DFT results

| Formula | Symmetry | Case | Theory | Remark | Result | experiment |
|---|---|---|---|---|---|---|
| trigonal TiMnTe4 | No. 164 | pressurized to 1 GPa | LDA | - | density of electronic states g(E) within roughly 0.2 eV on either side of the Fermi level 0.654 states/eV per atom; degree of spin polarisation around EF -27.58 %; highest spin magnetic moment among all atomic sites 2.791 μB | - |
| TiTaSb | I4/mmm | +5.4% shear strain between [001] and [110] | HSE06 | - | density of electronic states g(E) within roughly 0.2 eV on either side of the Fermi level 0.414 states/eV per atom; strain energy 6.534 meV atom⁻¹; shear stress τ 2.019 GPa | - |
| Hf3MoCN3 | Amm2 | - | LDA | - | density of electronic states g(E) within roughly 0.2 eV on either side of the Fermi level 0.329 states/eV per atom | - |
| hexagonal Ti4B2PSe | No. 187 | - | HSE06 | - | density of electronic states g(E) within roughly 0.2 eV on either side of the Fermi level 0.351 states/eV per atom | - |
| tetragonal ScTiPd4Al2 | No. 123 | - | PBEsol | - | density of electronic states g(E) within roughly 0.2 eV on either side of the Fermi level 0.587 states/eV per atom | - |
| orthorhombic YGe3 | No. 63 | ε_[010] = -2%, uniaxial | v2-sregTM | - | density of electronic states g(E) within roughly 0.2 eV on either side of the Fermi level 0.322 states/eV per atom | - |
| tetragonal MoSn2 | No. 140 | - | LDA | - | density of electronic states g(E) within roughly 0.2 eV on either side of the Fermi level 0.478 states/eV per atom | - |
| manganese aluminium boride MAB phase | - | ε_[100] = -1%, uniaxial | HSE06 | - | density of electronic states g(E) within roughly 0.2 eV on either side of the Fermi level 0.110 states/eV per atom; degree of spin polarisation around EF 99.50 %; highest spin magnetic moment among all atomic sites 0.623 μB; strain energy 1.339 meV atom⁻¹; applied uniaxial stress (σ > 0 for tension) -4.700 GPa | unstrained Mn2AlB2 (Cmmm): ordered moment 0.71 μB (for Mn, 1.6 K, neutron powder diffraction) |
| Ta2HfB6 | P6/mmm | on the lattice of Ta2NbB6 | WC | - | density of electronic states g(E) within roughly 0.2 eV on either side of the Fermi level 0.243 states/eV per atom | - |
| Sr2AlO4 | I4/mmm | - | rMS-RPBEl | doubtful: the average over energy may be far from the value at the Fermi level itself, and can even change the other way | density of electronic states g(E) within roughly 0.2 eV on either side of the Fermi level 0.996 states/eV per atom | - |
| orthorhombic Si2CGe | No. 42 | - | PBEsol | - | density of electronic states g(E) within roughly 0.2 eV on either side of the Fermi level 0.077 states/eV per atom; Voigt–Reuss–Hill shear modulus 64.74 GPa; Young's modulus (Voigt–Reuss–Hill average) 163.0 GPa; VRH Poisson's ratio 0.259; theoretical Vickers hardness (Hv, empirical model) 9.776 GPa; longitudinal wave speed cL in a polycrystal 7.441 km s⁻¹ | - |
| orthorhombic Ag3Zn2Al | No. 65 | - | HSE03 | - | density of electronic states g(E) within roughly 0.2 eV on either side of the Fermi level 0.173 states/eV per atom | - |
| hexagonal titanium(IV) telluride | No. 186 | +4.5% biaxial (0001) strain at constant perpendicular cell length | HSE06+D3(BJ) | - | density of electronic states g(E) within roughly 0.2 eV on either side of the Fermi level 0.332 states/eV per atom; strain energy 30.52 meV atom⁻¹; average in-plane normal stress (+ tensile, − compressive) 4.272 GPa | - |
| monoclinic Y2Fe2CSi2 | No. 12 | pressurized to 1.5 GPa | PBEsol | - | density of electronic states g(E) within roughly 0.2 eV on either side of the Fermi level 0.464 states/eV per atom | - |
| tetragonal FeCo2Pt | No. 123 | - | r²SCAN+rVV10 | - | density of electronic states g(E) within roughly 0.2 eV on either side of the Fermi level 0.709 states/eV per atom; average band velocity magnitude at EF 4.188 10⁵ m/s; degree of spin polarisation around EF -66.27 %; highest spin magnetic moment among all atomic sites 3.117 μB | - |
| tetragonal LaPt2In2B | No. 123 | - | r²SCAN | - | density of electronic states g(E) within roughly 0.2 eV on either side of the Fermi level 0.574 states/eV per atom | - |
| tetragonal NbIr2Cu | No. 123 | - | OFR2 | - | density of electronic states g(E) within roughly 0.2 eV on either side of the Fermi level 0.246 states/eV per atom; average band velocity magnitude at EF 5.149 10⁵ m/s | - |
| cubic VPd2Al | No. 225 | constrained to the VNi2Al lattice | SCAN+rVV10 | - | density of electronic states g(E) within roughly 0.2 eV on either side of the Fermi level 0.711 states/eV per atom; average band velocity magnitude at EF 3.597 10⁵ m/s; degree of spin polarisation around EF 40.51 %; highest spin magnetic moment among all atomic sites 1.693 μB | - |
| monoclinic ordered NiTe0.25S0.75 | No. 6 | ε_[100] = +0.75%, uniaxial | optB88-vdW | - | density of electronic states g(E) within roughly 0.2 eV on either side of the Fermi level 0.737 states/eV per atom | - |
| tetragonal HfScCu | No. 107 | - | PBEsol | - | density of electronic states g(E) within roughly 0.2 eV on either side of the Fermi level 1.339 states/eV per atom; average band velocity magnitude at EF 2.200 10⁵ m/s; Voigt–Reuss–Hill shear modulus 42.49 GPa; Young's modulus (Voigt–Reuss–Hill average) 111.1 GPa; elastic stiffness constant C11 149.8 GPa; elastic stiffness constant C12 56.13 GPa | - |
| face-centered cubic palladium | - | (111) in-plane biaxial strain of +1.5% | TPSS | - | density of electronic states g(E) within roughly 0.2 eV on either side of the Fermi level 2.209 states/eV per atom; average band velocity magnitude at EF 2.893 10⁵ m/s; orientationally averaged unscreened plasma frequency 7.202 eV; in-plane Drude plasma frequency 7.017 eV; c-axis unscreened plasma energy 7.559 eV; (ρλ)_avg over directions 4.288 10⁻¹⁶ Ω m² | unstrained Pd (Fm-3m): plasma energy 5.67 eV (from infrared Drude fit, optical), plasma energy 5.5 eV, plasma energy 5.46 eV (Drude fit by eye to infrared optical constants) |
| hexagonal SrMg5 | No. 191 | constrained to the SrIn5 lattice | HSE06 | - | density of electronic states g(E) within roughly 0.2 eV on either side of the Fermi level 0.459 states/eV per atom | - |
| Nb3In | Pm-3n | at 6 GPa | HSE06 | doubtful: differences from other cells or methods may come from unequal k-meshes, smearings or other settings | density of electronic states g(E) within roughly 0.2 eV on either side of the Fermi level 1.205 states/eV per atom | - |
| InAl2NAs2 | Immm | - | HSE06 | - | density of electronic states g(E) within roughly 0.2 eV on either side of the Fermi level 0.200 states/eV per atom | - |